Computed values

Sn3Ge5Si4 [Cm], C substituting for Ge (site 5 of 5), 1 in 15
functional: HSE
calculated widest gap in the density of states around E<sub>F</sub>: 0.205 eV
calculated energy of the lowest unoccupied state relative to the highest occupied state: 0.205 eV

orthorhombic Al<sub>2</sub>In<sub>2</sub>PAs<sub>3</sub> [Pmm2], In-site Ga (next to 4 As), 1 out of 8
functional: r²SCAN
calculated widest gap in the density of states around E<sub>F</sub>: 1.456 eV
calculated energy of the lowest unoccupied state relative to the highest occupied state: 1.456 eV

SrO<sub>4</sub>Cl<sub>2</sub>, neutral vacancy on the O sublattice in a sheet, simulation box of 28 atoms
functional: r²SCAN
remark: doubtful
valence band maximum below the vacuum level: 5.23 eV

BaCaSn [Pnma]
functional: r²SCAN
enthalpy of formation: -0.83 eV per atom

W2MoVO8, (010) film, about 10 Å thick (on the ordered crystal's own axes)
functional: GGA-PBEsol
remark: doubtful
average DOS within approximately ±0.2 eV of the Fermi level: 0.411 states/eV per atom
spin polarization around the Fermi energy: -0.25 %
largest local magnetic moment (spin contribution): 1.020 μ_B

(110)-oriented monoclinic LaTeO<sub>4</sub>F surface [C2/m], thickness t = 11.8 Å
functional: GGA-PBEsol
surface energy γ: 0.45 J/m^2

rhombohedral CrMn<sub>4</sub>Se<sub>8</sub> [R-3m]
functional: HSE
largest local magnetic moment (spin contribution): 4.463 μ_B

Sc3SeS2 [Immm], (001) surface, 5.6 Å film
functional: r²SCAN+SOC
surface energy γ: 1.25 J/m^2

(0001)-oriented trigonal CrMo<sub>2</sub> surface [P-3m1], thickness t = 13.2 Å
functional: LDA
average DOS within approximately ±0.2 eV of the Fermi level: 0.910 states/eV per atom

zinc-blende gallium phosphide [F-43m], Ga-site Zr, 1 out of 16
functional: r²SCANh
calculated widest gap in the density of states around E<sub>F</sub>: 1.440 eV
calculated energy of the lowest unoccupied state relative to the highest occupied state: 0.000 eV
M<sub>tot</sub> per cell: 1 μ_B
largest local magnetic moment (spin contribution): 0.414 μ_B
measured: GaP (F-43m): band gap 2.24 eV (p-type)

CrSeBr (chromium selenide bromide), 2D form
functional: r²SCAN
valence band maximum below the vacuum level: 6.37 eV

HfZr3S6 [C2/m]
functional: GGA-PBEsol
average DOS within approximately ±0.2 eV of the Fermi level: 0.430 states/eV per atom
G<sub>VRH</sub>: 53.48 GPa
E<sub>Hill</sub>: 133.2 GPa
ν<sub>H</sub>: 0.245
polycrystalline longitudinal sound velocity: 5.365 km/s
aggregate shear-wave velocity V<sub>S</sub>: 3.119 km/s

R-Nb2O5 [C2/m]
functional: r²SCAN
calculated widest gap in the density of states around E<sub>F</sub>: 2.731 eV
calculated energy of the lowest unoccupied state relative to the highest occupied state: 2.731 eV
measured: Nb2O5 (phase not stated): band gap 3.4 eV (n-type)

tetragonal Ag<sub>6</sub>SiSO<sub>8</sub> [I4<sub>1</sub>/amd]
functional: r²SCAN
average volume per atom: 13.5 Å3/atom
measured: volume 13.75 Å³/atom (diffraction)

(101)-oriented tetragonal Rb<sub>2</sub>TeCl<sub>2</sub>Br<sub>4</sub> surface [I4/m], thickness t = 18.3 Å
functional: HSEsol+SOC
electron affinity (EA): 3.79 eV

(11-20)-oriented hexagonal Al<sub>2</sub>Sr surface [P6/mmm], thickness t = 11.6 Å
functional: r²SCAN
average DOS within approximately ±0.2 eV of the Fermi level: 0.717 states/eV per atom

(100)-oriented tetragonal YLa<sub>2</sub>Mg surface [I-4m2], thickness t = 12.3 Å
functional: LDA+SOC
work function φ: 3.12 eV

V6MoGe [Pm-3]
functional: r²SCAN
lattice parameter along the a axis: 4.783 Å
ρ<sub>calc</sub>: 7.195 g cm⁻³
mean NN distance: 2.446 Å
average distance from Ge to its 12 nearest neighbors: 2.679 Å

orthorhombic Ba<sub>2</sub>HgAsBi [Cmc2<sub>1</sub>]
functional: GGA-PBEsol
G<sub>VRH</sub>: 17.81 GPa
E<sub>Hill</sub>: 45.71 GPa
ν<sub>H</sub>: 0.283
polycrystalline longitudinal sound velocity: 2.837 km/s
aggregate shear-wave velocity V<sub>S</sub>: 1.560 km/s
θ<sub>D</sub>^el: 159.1 K

cubic NpB<sub>12</sub> (neptunium dodecaboride) [Fm-3m], (001)-oriented surface, thickness t = 7.4 Å
functional: r²SCAN
net magnetization: 0.23 Bohr magnetons per atom

PtNi2, (001) film, about 11 Å thick
functional: GGA-PBEsol
average DOS within approximately ±0.2 eV of the Fermi level: 1.509 states/eV per atom
spin polarization around the Fermi energy: -62.58 %
largest local magnetic moment (spin contribution): 0.799 μ_B

(10-10)-oriented hexagonal Sn<sub>2</sub>Al<sub>3</sub>CoLa<sub>3</sub> surface [P-62m], thickness t = 19.2 Å
functional: GGA-PBEsol
surface energy γ: 0.94 J/m^2

cubic WSTe [F-43m]
functional: r²SCAN+SOC
average DOS within approximately ±0.4 eV of the Fermi level: 0.572 states/eV per atom

tetragonal ZrOTe [P4/nmm], 2D form, layer count 1
functional: r²SCAN+rVV10
hole eff. mass (directional harmonic avg.): 0.323 mₑ